DFT results

1. TbPO4 in I41/amd: SCAN G (polycrystalline average) 56.4 GPa, orientation-averaged Young's modulus 151 GPa, isotropic transverse contraction ratio 0.335, second-order elastic constant C11 277 GPa, second-order elastic constant C12 29.7 GPa, second-order elastic constant C13 105 GPa
2. beta-NbPt3: rev-vdW-DF2 E_form -0.69 eV/atom
3. LiFePO4 in Pnma: MS2 unit cell dimension a 10.296 Å, b 5.986 Å, c 4.670 Å [measured: a = 10.324, b = 6.006, c = 4.69 Å (293 K, diffraction, on the paper's own axes)]
4. CuAs2O4 in P42/mbc: r²SCAN G (polycrystalline average) 16.9 GPa, orientation-averaged Young's modulus 43.7 GPa, isotropic transverse contraction ratio 0.291, second-order elastic constant C11 34.3 GPa, second-order elastic constant C12 27.2 GPa, second-order elastic constant C13 17.8 GPa
5. LaNiO2 in P4/mmm: BLYP E_form -2.26 eV/atom
6. cubic F3Sc: rVV10 second-order elastic constant C33 242 GPa, second-order elastic constant C44 18.1 GPa, second-order elastic constant C66 18.1 GPa
7. half-Heusler PtSbY: B3LYP unit cell dimension a 6.665 Å [measured: a = 6.532 Å (powder)]
8. Cr3Si-type AlNb3: r²SCAN cohesive energy 5.93 eV/atom
9. Al4B14Ba6O33 in P-1: RPBE unit cell dimension a 7.184 Å, b 14.335 Å, c 15.034 Å, lattice angle α 87.18 deg, lattice parameter β 88.79 deg, unit cell angle ∠(a, b) 84.44 deg
10. L21 GaNbNi2: revPBE unit cell dimension a 6.021 Å [measured: a = 5.958 Å (Cu2MnAl type)]
11. Re4Si7 in Cm: GGA-PBE E_form -0.41 eV/atom
12. Ga5O12Y3 in Ia-3d: B3LYP calculated lowest direct bandgap 5.50 eV [measured: optical gap = 5.93 eV (8 K, host exciton peak)]
13. O4VYb in I41/amd: HSE06+D3 calculated lowest direct bandgap 4.62 eV [measured: optical gap = 3.79 eV (at an unstated temperature, by optical absorption, on a single crystal)]
14. CsCl-type BrTl in Pm-3m: rev-vdW-DF2 second-order elastic constant C33 41.3 GPa, second-order elastic constant C44 9.7 GPa, second-order elastic constant C66 9.7 GPa [measured: C44 = 7.56 GPa (cubic, single crystal, 293 K)]
15. HoRh2 in Fd-3m: PBE0 unit cell dimension a 7.442 Å [measured: a = 7.426 Å (C15 Cu2Mg type)]
16. Hg3Se4Tl2 in C2/c, on the r2SCAN+rVV10 structure: LC-ωPBE calculated E_gap 6.11 eV [measured: optical gap = 1.57 eV (at an unstated temperature)]
17. brucite H2MgO2: RPBE (remark: it relaxed far from the starting structure; the highest polar mode's) TO phonon frequency at Γ 3792 cm^-1
18. Ba2InTe5Y in Cmc21: PBE0 E_form -1.56 eV/atom
19. NaCl-type CHf: HSEsol G (polycrystalline average) 209 GPa, orientation-averaged Young's modulus 493 GPa, isotropic transverse contraction ratio 0.181, second-order elastic constant C11 560 GPa, second-order elastic constant C12 106 GPa, second-order elastic constant C13 106 GPa [measured: shear modulus = 182 GPa (NaCl type, 298 K, sample density 11.94 g/cm3, not fully dense), Young's modulus = 421 GPa (298 K), Poisson's ratio = 0.18 (cubic), C11 = 500 GPa (B1 NaCl, 298 K), C12 = 114 GPa (B1 NaCl, 298 K)]
20. CdI2-type MgI2 in P-3m1: PET-MAD (a learned potential that was trained on r²SCAN), at its own relaxed structure and not DFT's V/N 35.6 Å³ per atom [measured: volume = 34.18 Å³/atom (150 K, diffraction)]
21. Bi2MnTe4 in R-3m: r²SCANh calculated E_gap 1.49 eV [measured: band gap = 0.17 eV (single crystal, 30 K, infrared interband onset)]
22. alpha-ILiO3: r²SCAN0 V/N 13.1 Å³ per atom [measured: volume = 13.44 Å³/atom (diffraction)]
23. chalcopyrite AgFeSe2, on the r2SCAN structure: G0W0 from r²SCAN+U with spin-orbit coupling calculated E_gap 1.64 eV [measured: band gap = 0.23 eV (chalcopyrite)]
24. σ-AlTa2: r²SCAN-L V/N 17.0 Å³ per atom